Calculated properties

compound & symmetry & case & functional & remark & result & measured \\
\hline
Si₂GeP₄ & P2₁/m, #11 & uniaxial strain ε = +3% along [001] & r2SCAN meta-GGA & - & average volume per atom 22.3 Å^3/atom & - \\
Ta₃Hf₄VSi₈ & Pmm2, #25 & - & PET-OMat-S (machine-learned potential) & without LO-TO splitting & highest Γ-point phonon frequency 386 1/cm & - \\
4H-Ge & P6₃/mmc, #194 & - & DFT-LDA & - & average volume per atom 21.8 Å^3/atom & Ge (Fd-3m): volume 22.64 Å³/atom (298 K, diffraction) \\
ZrWB₄ & P6̄m2, #187 & [11̄00]–[0001] shear strain: +5.4% & DFT (PBE) & - & average nearest-neighbor distance 1.977 Å; min. B–1NN distance 1.769 Å; d_max from B to its first coordination shell 1.881 Å & - \\
GaAl2P2As & Imm2 & - & HSE06@PBE & - & calculated minimum direct energy gap 2.245 eV & - \\
HfSi₂O₆ & C222, #21 & - & HSE06@PBE & - & calculated band gap E_g 6.70 eV & - \\
Ga3Al4P2As5 & Cm & -2% biaxial strain in the (010) plane & PET-OMat-S (machine-learned potential) & - & strain energy 8.568 meV/atom; mean in-plane normal stress in the tension-positive convention -3.014 GPa & - \\
CdMgSSe & P3m1 & - & SevenNet-l3i5 (machine-learned potential) & - & ΔH_f -0.96 eV per atom & - \\
HfCrN₂ & P4/mmm, #123 & - & PET-OMat-S (machine-learned potential) & - & wavenumber of the lowest-lying optical phonon at the Brillouin zone centre (negative if imaginary) 115.8 1/cm & - \\
tetragonal Ta₅Si₃ & - & (110)-plane biaxial strain: -1% & DFT (PBEsol) & - & mean density of states in a window of roughly ±0.4 eV centred on E_F 0.361 states/eV per atom; strain energy 4.551 meV/atom; mean in-plane normal stress in the tension-positive convention -4.589 GPa & - \\
B2 ZrCu & - & - & LAK & - & calculated band gap E_g 0.00 eV & - \\
BaCuSeF & P4/nmm & - & WC & - & wavenumber of the lowest-lying optical phonon at the Brillouin zone centre (negative if imaginary) 25.18 1/cm & - \\